Simulation summary

Ag2SrSiS4 (I-42m) | HSE06 | calculated band gap: 1.73 eV [observed: band gap 2.08 eV (tetragonal Ag2BaGeS4 type, powder, diffuse reflectance)]
rhombohedral Er1 Rb1 S2 (R-3m) | HSE06 (remark: 4f levels left out) | calculated band gap: 3.14 eV
Li2OsPtB2 (Fdd2) | PBE | calculated band gap: 0.00 eV
triclinic Co2 Li2 Ni3 O8 (P-1) | r2SCAN+U | calculated band gap: 0.00 eV
BaO (P63/mmc) | HSE06 | calculated band gap: 3.48 eV [observed: BaO (phase not stated): band gap 3.8 eV (123 to 303 K)]
Sc(HF2)F2 (R3) | r2SCAN | calculated band gap: 7.20 eV
rhombohedral Cs1 S2 Y1 (R-3m) | r2SCAN | calculated band gap: 2.54 eV
cubic Ba1 S1 Se1 (P2_13) | r2SCAN | calculated band gap: 2.25 eV
CsCH3 (P63mc), start: HSE06 | GW (G₀W₀@HSE06) | calculated band gap: 4.55 eV
monoclinic Cs4 Pb4 Pd1 (C2/c) | HSE06 | calculated band gap: 0.93 eV
rhombohedral C2 Mn1 N2 Pd1 (R-3m) | r2SCAN | calculated band gap: 0.00 eV
TeO2 (P41212) | DD-r2SCANH with spin-orbit coupling | calculated band gap: 5.15 eV [observed: TeO2 (Pbca): optical gap 3.7 eV (optical absorption)]
alpha-MoO3 (Pnma) | HSE06 | calculated band gap: 3.28 eV [observed: optical gap 3.05 eV (direct edge, optical spectra)]
orthorhombic N3 Na1 Si2 (Cmc2_1) | DD-RSH-CAM | calculated band gap: 6.78 eV
orthorhombic Br4 Pb1 Sn1 (Pmc2_1) | HSE06 | calculated band gap: 3.47 eV
wurtzite-stannite Ag2HgSnSe4 | r2SCAN+rVV10 | calculated band gap: 0.00 eV